Calculated properties

trigonal ZrSSe (P3m1)
functional: r²SCAN+rVV10
atomic volume: 24.3 Å^3/atom

bcc Fe (Im$\bar{3}$m)
functional: EAM (force field)
incompressibility: 177 GPa
experiment: bulk modulus 168.3 GPa (bcc)

tetragonal BaSnO$_{2}$ (P4mm), keeping the PbSnO$_{2}$ lattice
functional: optB88-vdW
remark: without LO-TO splitting
highest optical phonon frequency at Γ: 410 1/cm

HfNbO4 (P21/m)
functional: SevenNet-l3i5 (machine-learned potential)
remark: doubtful: it relaxed to a cell whose proportions differ from the given one's by over 8%
ΔE$_{f}$: -2.91 eV atom⁻¹

hexagonal LiNa$_{2}$CuS$_{2}$ (P$\bar{6}$m2)
functional: PET-OMat-S (machine-learned potential)
incompressibility: 40 GPa

W2Re (Fmmm)
functional: r2SCAN
DOS near E$_{F}$ (about ±0.2 eV): 0.686 states/eV per atom
mean carrier speed at the Fermi energy: 6.923 10⁵ m/s

rutile MgF$_{2}$ (P4$_{2}$/mnm), under biaxial strain of -1% in the (001) plane
functional: GW (G₀W₀@PBE)
calculated direct band gap: 11.25 eV
experiment: unstrained MgF2 (P42/mnm): band gap 12.4 eV (reflectance)

monoclinic Zr$_{2}$SnPtS$_{8}$ (C2/m), under biaxial strain of +2.4% in the (100) plane
functional: PBE
remark: doubtful
harmonic average of the effective mass of holes over crystal directions: 0.943 m_e

rhombohedral Hf$_{6}$ZrC$_{7}$ (R$\bar{3}$m)
functional: rVV10
DOS near E$_{F}$ (about ±0.4 eV): 0.151 states/eV per atom

SnPt$_{2}$S$_{6}$, two-dimensional crystal
functional: HSE06
calculated direct band gap: 2.728 eV

Pt, P = 16 GPa
functional: GFN1-xTB (tight binding)
atomic volume: 16.1 Å^3/atom
experiment: Pt (Fm-3m) at ambient pressure: volume 15.08 Å³/atom (diffraction)

hexagonal ordered Ge$_{0.75}$Si$_{0.25}$ (P$\bar{6}$m2)
functional: r2SCAN
remark: without LO-TO splitting
highest optical phonon frequency at Γ: 464 1/cm